At the vdW-DF-C09 level, the hexagonal ordered Hf0.5Zr0.5N (11-20) surface (P-6m2) (6.3 Å thick film) shows a calculated VBM–CBM gap of 0.0 eV.
At the r²SCAN level, rhombohedral ordered In0.5Ga0.5Se (R3m) shows a calculated VBM–CBM gap of 0.7 eV.
According to PBE0, the cubic cesium lithium chromate (110) surface (F-43m) (5.8 Å thick film) (remark: doubtful) has a calculated VBM–CBM gap of 5.2 eV.
At the HSE06 level, the A-type scandium oxide (0001) surface (22.2 Å thick film) shows a calculated VBM–CBM gap of 5.4 eV. As measured, bulk Sc2O3 (Ia-3) has a band gap of 6.0 eV (approximate).
At the PBE0@PBE level, trigonal lanthanum yttrium oxide (P3m1) shows a calculated VBM–CBM gap of 6.6 eV.
According to PBE0@PBE, trigonal Al2GaAs3 (P3m1) has a calculated VBM–CBM gap of 2.5 eV.
According to HSE06, the tetragonal Li2MgZrO4 (100) surface (I-4m2) (8.4 Å thick film) has a calculated VBM–CBM gap of 5.2 eV.
According to HSEsol, tetragonal Na2SrV4O12 (P4/nbm) has a calculated VBM–CBM gap of 4.4 eV.
According to HSE06@PBE, the tetragonal Tl2ZnGeSe4 (100) surface (I-42m) (7.9 Å thick film) has a calculated VBM–CBM gap of 1.4 eV.
At the RPBE level, Mg3ZnO4 (Cmmm) shows a calculated VBM–CBM gap of 3.6 eV.
According to HSE06@PBE, the orthorhombic ordered Ge0.5Sn0.5O2 (010) surface (Cmmm) (10.0 Å thick film) has a calculated VBM–CBM gap of 2.3 eV.
At the HSE06+D3(BJ) level, the (110) surface of zinc-blende InAs (F-43m) (8.8 Å film) shows a calculated VBM–CBM gap of 1.4 eV. In experiments on bulk InAs (F-43m), the band gap is 0.35 eV (bulk).
At the GGA-PBEsol level, the (001) surface of rock-salt LaS (Fm-3m) (14.5 Å film) shows a calculated VBM–CBM gap of 0.0 eV. As measured, bulk LaS (Fm-3m) has a band gap of 0 eV (a metal, no gap).
According to HSE06@PBE, the (010) surface of Al3Ga3As4Sb2 (Cm) (18.8 Å film) has a calculated VBM–CBM gap of 1.2 eV.
At the GGA-PBEsol level, FeScInS4 (Imma) shows a calculated VBM–CBM gap of 0.0 eV.
According to HSE06@PBE, SnGeSe2 (Pmc21) has a calculated VBM–CBM gap of 1.2 eV.